GGA-PBE run on LaOS (space group Cmce) finished: theoretical density = 5.26 g/cm³, E_hull (compound itself excluded from the hull) = -2 meV/atom, atomisation energy per atom = 6.11 eV atom⁻¹
HSE06 hybrid DFT run on Li3FeNbO5 (space group Cm) finished: average volume per atom = 9.6 Å3/atom
optB86b-vdW run on Rh4SbTe7 (space group R3) finished: average volume per atom = 22.7 Å3/atom
HSE06 hybrid DFT run on AgPbF8 (space group P-1) finished: net spin moment = 0.00 μB/atom
DD-r²SCANH run on Li2MgO2 (space group P-3m1) finished: lowest direct band-to-band transition energy minus band gap in DD-r2SCANH = 0.00 eV
GGA-PBE run on antimony sesquioxide (space group Pnma) finished: enthalpy of formation = -1.19 eV atom⁻¹ [measured: Sb2O3 (cubic, Fd-3m): formation enthalpy = -708.8 kJ/mol (298 K)]
GGA-PBE run on chromium monoarsenide (space group P63/mmc) finished: enthalpy of formation = -0.19 eV atom⁻¹
r2SCAN meta-GGA run on Sr2Fe4O7N (space group Cc) finished: calculated smallest direct gap = 0.86 eV
HSE06 hybrid DFT run on KAuF6 (space group R-3m) finished: calculated smallest direct gap = 4.41 eV
PBEsol+DMFT at 600 K with a fixed double counting run on MnNiAs (space group F-43m), double counting: fixed, kelvin: 600 finished: magnetic-ion contribution to the states at the poorer edge of the DMFT gap (0 if there is no gap or a wide band sets it) = 0.0 %
r2SCAN meta-GGA run on Y(OH)F2·H2O (space group Pnma) finished: clamped-ion permittivity ε_∞ computed with the r2SCAN functional = 2.63
r²SCAN+U fit to orders run on FeCrI2F2 (space group I4122), transition: Néel finished: Curie-Weiss temperature from energy mapping = -26 K, magnon bandwidth from energy mapping = 12 meV, spin-wave speed c from a spin model fitted to the energies of magnetic orderings = 3.6 km s⁻¹
GGA-PBE run on Pt2Ga (space group Pnma) finished: average volume per atom = 15.3 Å3/atom [measured: Pt2Ga (Pmma): volume = 14.74 Å³/atom (diffraction)]
DD-r²SCANH run on Li5AlS4 (space group Pmmn) finished: lowest direct band-to-band transition energy minus band gap in DD-r2SCANH = 0.00 eV
HSE06 hybrid DFT run on RbVF6 (space group R-3m) finished: calculated band gap = 4.90 eV
rev-vdW-DF2 run on TaSCl2 (space group C2/m) finished: theoretical density = 5.19 g/cm³, E_hull (compound itself excluded from the hull) = 233 meV/atom